First-principles data

formula  symmetry  case  method  remark  volume [Å^3/atom]  lab value
monoclinic K2TaNbO6 (potassium tantalum niobium oxide)  Pm  -  PBEsol  -  12.7  -
rhombohedral CGeSi2  R3m  -  PET-MAD-S 1.6 (machine-learned potential)  -  15.2  -
rhombohedral In-Sn compound In5Sn  R32  -  PBE  -  28.1  -
orthorhombic W-Mo-Co-Al compound WMoCo2Al4  Pmm2  (001) in-plane biaxial strain of -0.5%  PET-OMat-S (machine-learned potential)  not the ground state  13.8  -
zinc-blende Si0.5Ge0.5  -  (001) in-plane biaxial strain of -0.75%  PBEsol  -  21.0  -
orthorhombic Cd2Se2SnTe  Imm2  -  PET-OMat-S (machine-learned potential)  -  26.7  -
Na  I4/mmm  -  PET-OMAD-S (machine-learned potential)  -  36.2  Na (Im-3m): volume 37.71 Å³/atom (5 K, diffraction)
HfZrO4  Cmmm  +0.8% uniaxial strain along [001]  PET-OMat-S (machine-learned potential)  -  12.9  -
15R-ZnS  R3m  -  PET-OMat-S+D3(BJ) (machine-learned potential)  -  19.5  volume 19.85 Å³/atom (15-layer polytype, diffraction)
orthorhombic GeO8SiSn2  Immm  -  PET-MAD-S 1.6 (machine-learned potential)  -  10.3  -
trigonal Al3NP2  P3m1  -  PBEsol  -  16.8  -
BeTe3  P-421m  -  PBEsol  -  29.0  -
trigonal AlAsIn2Sb2  P3m1  -  PET-OMat-S (machine-learned potential)  -  32.0  -
2H-tungsten(IV) selenide  -  (0001) in-plane biaxial strain of -2.25%  rev-vdW-DF2  -  20.2  unstrained WSe2 (P63/mmc): volume 20.15 Å³/atom (diffraction)
monoclinic C3Si5  Pm  -  r2SCAN  -  12.7  -
tetragonal La2TiGaO6 (lanthanum titanium gallium oxide)  P4/mmm  -  LDA  -  11.5  -
tetragonal Mg-La-Y compound Mg5LaY4  P4/mmm  -1% [100] uniaxial strain  PET-OMAD-S (machine-learned potential)  -  27.2  -
orthorhombic TaW3Se8 (tantalum tungsten selenide)  Pmm2  (010) in-plane biaxial strain of +3%  GFN1-xTB (tight binding)  -  19.5  -
trigonal ordered Hg0.5Zn0.5Te  P3m1  -  Stillinger-Weber (force field)  -  30.9  -
orthorhombic NbTi2Si6 (niobium titanium silicide)  C222  -  PBE  -  14.4  -
orthorhombic TaNb2VO10 (tantalum niobium vanadium oxide)  Amm2  -  r2SCAN  -  16.3  -
cubic HfLaLiO6Ti  F-43m  external pressure of 5 GPa  PBE  -  12.4  -
tetragonal AlCdS4Sb  I-4  -  PBE  -  25.9  -
orthorhombic Ti-Nb-Ga compound TiNbGa2  Pmmm  (001) in-plane biaxial strain of -2.25%  SevenNet-l3i5 (machine-learned potential)  -  15.9  -
hexagonal Fe3Li2O8Te  P63mc  -  PBE  -  10.8  -
Zn4Bi2S  P4/mmm  -  PBE  -  25.3  -
hcp platinum  P63/mmc  -  MS2  -  15.0  Pt (Fm-3m): volume 15.08 Å³/atom (diffraction)
orthorhombic HfMoO5 (hafnium molybdenum oxide)  Pmn21  external pressure of 6 GPa  PBE  -  14.0  -
CuIn2  Amm2  -  PBEsol  -  21.5  -
orthorhombic AsGaInSb  Pmm2  (001) in-plane biaxial strain of -0.75%  PET-OMAD-S (machine-learned potential)  -  28.2  -
orthorhombic titanium monosilicide  Cmmm  -1% [001] uniaxial strain  PET-OMAD-S (machine-learned potential)  -  14.1  -
cubic Au3As (gold arsenide)  Pm-3m  -  PET-OMAD-S (machine-learned potential)  -  17.4  -